* VW₃ (Cmmm, orthorhombic), (010) in-plane biaxial strain of +1.6%: PBEsol lowest optical phonon at the zone centre (negative if imaginary) 90.32 cm⁻¹
* cubic diamond (carbon), at a pressure of 3 GPa: PET-MAD-S 1.6 (machine-learned potential) volume 6 Å³ per atom [experiment: C (Fd-3m) at ambient pressure: volume = 5.67 Å³/atom (283 K, diffraction)]
* Sc₂Se₂Te, two-dimensional crystal: PBE+SOC electron affinity 4.6 eV
* FeIrNi (Imm2, orthorhombic): PBEsol (remark: not the ground state; doubtful) density 14.75 g/cm³, mean distance to the nearest neighbour 2.491 Å, lattice constant a 2.600 Å, lattice constant b 3.522 Å, lattice constant c 7.543 Å, mean distance from the Ir site to its 12 nearest neighbours 2.535 Å
* YAl₃O₆ (R3, rhombohedral): LDA static permittivity 13
* W3VS8 (Pmm2), +3.6% shear strain between [001] and [100]: r²SCAN+rVV10 density of states within about 0.4 eV of the Fermi level 0.223 states/eV per atom
* Pb₂HgZnS₄ (Cm, monoclinic): r²SCAN+rVV10 (remark: doubtful: it includes the strain energy of another functional's geometry) energy of formation -0.6 eV per atom
* SrPbTi₂O₆ (P4/mmm, tetragonal): HSE03 calculated band gap 2.5 eV [experiment: Pb0.5Sr0.5TiO3 (alloy): optical gap = 3.55 eV (film)]